Formula & Space group & Theory & Volume [Å³/atom] & measured \\
\hline
Ag$_{5}$IO$_{6}$ & R$\bar{3}$c & PBE & 14.3 & volume = 13.63 Å³/atom (diffraction) \\